First-principles data

hybrid DFT (HSE06) predicts that AlZr2Sc (space group I-4m2) (remark: without LO-TO splitting) has a highest Γ-point phonon frequency of 257 1/cm. DFT (r2SCAN) predicts that BaCdPt2O6 (space group Amm2) (remark: without LO-TO splitting) has a highest Γ-point phonon frequency of 694 1/cm. DFT (LDA) predicts that BaCaCu4Si4 (space group Cmmm) (on the lattice of BaCaAu4Si4) has a DOS near E_F (about ±0.2 eV) of 0.396 states/eV per atom. r2SCAN0 gives AgNa3I3Br (space group Pm-3m) a calculated lowest direct band-gap energy E_dir of 4.172 eV. rVV10 gives germanium monotelluride (space group Pmn21) a calculated band gap E_g of 0.61 eV. Experiment gives GeTe (distorted rock salt, R3m) a band gap of 0.6 eV. r2SCAN+D3(BJ)-ATM predicts that CdMg3STe3 (space group R3m) has a cell volume per atom of 30.7 A^3/atom. hybrid DFT (HSE06) predicts that MoCaPb2O6 (space group C2/m) (on the lattice of Ba2CaMoO6) (remark: without LO-TO splitting) has a highest Γ-point phonon frequency of 765 1/cm. DFT (LDA) gives K2S (space group Fm-3m) (+1% uniaxial strain along [111]) a calculated lowest direct band-gap energy E_dir of 2.374 eV. DFT (LDA) predicts that CuGe2Bi3 (space group Imm2) has a DOS near E_F (about ±0.2 eV) of 0.210 states/eV per atom. DFT (r2SCAN) predicts that cadmium germanium phosphide (space group P-4m2) has a calculated density of 4.557 g cm⁻³, a mean NN distance of 2.410 Å, a lattice parameter along the a axis of 3.888 Å, a c lattice constant of 5.956 Å and an average Cd-site bond length (4 nearest neighbors) of 2.533 Å. In experiments on CdGeP2 (chalcopyrite, I-42d), the density is 4.48 g/cm³. HISS predicts that PdNiSn (space group P4/nmm) has a lowest zone-center optical phonon frequency (negative if imaginary) of 62.88 1/cm. rVV10 predicts that GeBi2Te4 (space group R-3m) (remark: without LO-TO splitting) has a highest Γ-point phonon frequency of 140 1/cm. Experiment gives GeBi2Te4 (R-3m) a highest zone-centre phonon of 159.8 cm⁻¹ (single crystal, 4 K, Raman scattering). DFT (r2SCAN) gives CdHgS2 (space group I-42d) (+0.5% biaxial strain in the (100) plane) a cell volume per atom of 25.8 A^3/atom. DFT (PBEsol) predicts that chalcopyrite copper aluminium diselenide has a heat of formation of -0.61 eV atom⁻¹. DFT (PBEsol) gives GaAlZn2P2O2 (space group Pc) a calculated band gap E_g of 1.08 eV. DFT (r2SCAN) gives Al5ScN6 (space group P31m) an average electron effective mass of 1.05 m0.